Calculated properties

SrCaGe$_2$Se$_4$ (P2/m), +2.4% biaxial strain in the (001) plane, other dimensions held by r2SCAN -> energy difference ΔE with respect to the unstrained lattice 10.61 meV per atom, mean biaxial stress (tension positive) 2.617 GPa
IrGe$_2$ (Pnnm) by PBEsol -> N(E) within ~0.2 eV of E$_F$ 0.391 states/eV per atom, G$_H$ 72.66 GPa, modulus of elasticity (Hill average) 188.3 GPa, Voigt-Reuss-Hill Poisson ratio ν$_{VRH}$ 0.296, isotropic aggregate V$_P$ 4.765 km/s, transverse sound velocity v$_t$ of the polycrystalline aggregate 2.566 km/s
Ga$_3$BP$_4$ (R3m), -1% uniaxial strain along [0001] by r2SCAN -> lattice parameter a 3.713 Å, c 36.18 Å, mass density 3.966 g/cm3, mean distance to the closest neighbouring atom 2.205 Å, shortest Ga nearest-neighbour distance 2.302 Å, d$_{max}$ from Ga to its first coordination shell 2.336 Å
In$_2$AlGaP$_2$Sb$_2$ (Cm), -1.6% biaxial strain in the (010) plane by PBEsol -> atomic volume 26.3 Å3/atom
K2Na2MgZn3P4 (Fmm2) by r2SCAN -> atomic volume 21.6 Å3/atom
Ba6HfO8 (Fm-3m), at 4 GPa by PBEsol (remark: without LO-TO splitting) -> top zone-centre optical mode 564 cm-1
B2 CsI by LDA -> calculated direct band gap 3.850 eV [lab value: band gap 6.2 eV]
LaHS2 (P21/m) by PET-MAD-S 1.6 (machine-learned potential) -> atomic volume 22.3 Å3/atom